First-principles data

According to DFT (LDA), Ga2 Li1 Pd1 (No. 225) (pressurized to 15 GPa) has a cell volume per atom of 12.3 A^3/atom. In the lab, Ga2 Li1 Pd1 (Fm-3m) at ambient pressure shows a volume of 13.87 Å³/atom (diffraction). According to GFN1-xTB (tight binding), CuPt-ordered GaP$_{0.5}$As$_{0.5}$ (No. 160) (-2% uniaxial strain parallel to [11$\bar{2}$0]) has a cell volume per atom of 22.9 A^3/atom.